Simulation summary

Formula & Symmetry & Case & Functional & Remark & Result & observed \\
\hline
Ag3PS4 & Pmn21 & +3.6% biaxial strain in the (001) plane & DFT-LDA & - & hole mass (harmonic mean over directions) 1.147 m_e & - \\
Al2MnO4 spinel & - & - & GGA-PBEsol & - & lattice constant a 8.180 Å; density 4.196 g/cm³; mean distance to the nearest neighbour 1.935 Å & a = 8.225 Å (spinel, 6% Mn on B site, X-ray diffraction), density 4.03 g/cm³ (galaxite, given as specific gravity) \\
GeS4Sb2 & R3m & (0001)-plane biaxial strain: -1.6% & rev-vdW-DF2 & - & energy relative to the unstrained cell 3.860 meV/atom; mean in-plane stress, positive in tension -1.642 GPa & - \\
rutile CrO2 & P42/mnm & (110)-plane biaxial strain: -1.6% & PET-OMat-S (machine-learned potential) & - & energy relative to the unstrained cell 8.663 meV/atom; mean in-plane stress, positive in tension -9.064 GPa & - \\
In5P4As & R3m & +3% biaxial strain in the (0001) plane & PBE+D3 & - & volume 27.9 Å³ per atom & - \\
O6Pb2TiZr & P4mm & (001)-plane biaxial strain: -2.4% & GGA-PBEsol & - & energy relative to the unstrained cell 6.970 meV/atom; mean in-plane stress, positive in tension -3.061 GPa & - \\
Al3C3In & P-6m2 & uniaxially strained by +1.5% along [1-100] & GGA-PBEsol & - & volume 13.6 Å³ per atom & - \\
TiWAl6 & P4/mmm & -0.8% biaxial strain in the (001) plane & EAM (force field) & doubtful: it relaxed to a cell whose proportions differ from the given one's by over 8%; without LO-TO splitting & highest zone-center phonon 289 cm⁻¹ & - \\
NbNi4P4V4 & I4/m & - & GGA-PBE & - & lattice constant a 9.667 Å; lattice constant c 3.422 Å & - \\
Mo2Nb & P-3m1 & - & rSCAN & doubtful & mean Fermi velocity 7.651 10⁵ m/s & - \\
F3MnNa & Pm-3m & - & LDA+U & - & magnetic moment 0.00 μB per atom & - \\
Y4AlN5 & R-3m & - & BLYP & - & volume 14.0 Å³ per atom & - \\
ordered Zr0.25Ti0.75Si & Pm & - & MACE-MPA-0 (machine-learned potential) & - & shear modulus (Hill average) 87.17 GPa; Young's modulus (Hill average) 217.6 GPa & - \\
MnFeCo & P3m1 & - & MEAM (force field) & - & elastic constant C44 45.11 GPa; Poisson's ratio (Hill average) 0.356; longitudinal speed of sound in a polycrystal 5.567 km/s; transverse speed of sound in a polycrystal 2.630 km/s; elastic Debye temperature 388.5 K & - \\
monoclinic InSe & C2/m & - & GW (G₀W₀@PBE) & - & theoretical smallest direct gap 1.827 eV & InSe (hexagonal layered): smallest direct gap 1.4 eV \\
CaHf2O6Pb & I-42m & - & MACE-MPA-0 (machine-learned potential) & - & formation energy -3.12 eV per atom & - \\
CaCdF4 & P4/mmm & (100)-plane biaxial strain: -0.8% & PET-OMAD-S+D3(BJ) (machine-learned potential) & - & energy relative to the unstrained cell 0.733 meV/atom; mean in-plane stress, positive in tension -1.158 GPa & - \\
Cd8SSe4Te3 & P3m1 & - & r2SCAN0 & - & theoretical band gap 1.70 eV & - \\
AuMn2NiSb2 & R3m & at a pressure of 6 GPa & GGA-PBEsol & - & magnetic moment 1.46 μB per atom & - \\
NbMoRuCo & Pmmm & +2.4% biaxial strain in the (001) plane & DFT-LDA & - & density of states within about 0.2 eV of the Fermi level 1.174 states/eV per atom; mean Fermi velocity 4.114 10⁵ m/s & - \\
InBiFe2O6 & R3 & - & GGA-PBE & doubtful & hole mass (harmonic mean over directions) 1.674 m_e & - \\
Ge2O8SiSn & C2 & - & GGA-PBEsol & - & volume 15.3 Å³ per atom & - \\
CPbY3 & Pm-3m & - & PET-MAD-S 1.6 (machine-learned potential) & - & volume 23.7 Å³ per atom & - \\
CdSnO3 & R32 & -0.8% biaxial strain in the (11-20) plane & GGA-PBEsol & - & theoretical smallest direct gap 0.602 eV & unstrained CdSnO3 (Pnma): band gap 3.0 eV (powder) \\
ordered Hf0.4Zr0.6O2 & I4/mmm & (001)-plane biaxial strain: +2.25%, cell clamped out of plane & GGA-PBE & - & hole mass (harmonic mean over directions) 0.714 m_e; energy relative to the unstrained cell 20.30 meV/atom; mean in-plane stress, positive in tension 12.89 GPa & - \\
HfSSe3Sn & P3m1 & - & B3LYP & - & theoretical smallest direct gap 2.397 eV & - \\
Co3GeIrSi3 & Pm & - & SevenNet-0 (machine-learned potential) & - & shear modulus (Hill average) 61.54 GPa; Young's modulus (Hill average) 166.6 GPa; Poisson's ratio (Hill average) 0.354; longitudinal speed of sound in a polycrystal 5.634 km/s; transverse speed of sound in a polycrystal 2.680 km/s; elastic Debye temperature 384.3 K & - \\
PtS2 & - & 2D sheet & HSEsol & - & theoretical band gap 2.56 eV & - \\
NaOTl & P63mc & (0001)-plane biaxial strain: -0.5% & r²SCAN & - & electron effective mass 0.29 electron masses & - \\
GeLi2O3 & Cmc21 & (001)-plane biaxial strain: -1.6% & GGA-PBEsol & - & longest distance from Li to its first shell of neighbours 2.089 Å; strain normal to the (001) plane 1.131 % & - \\
Ir2Pd & I4/mmm & -4.5% uniaxial strain along [001], other dimensions held & GGA-PBE & - & density of states within about 0.2 eV of the Fermi level 1.189 states/eV per atom; energy relative to the unstrained cell 38.75 meV/atom; uniaxial stress, positive in tension -20.00 GPa & - \\
ordered Ge0.25Si0.75O2 & C2 & at a pressure of 16 GPa & r²SCAN & - & volume 10.2 Å³ per atom & - \\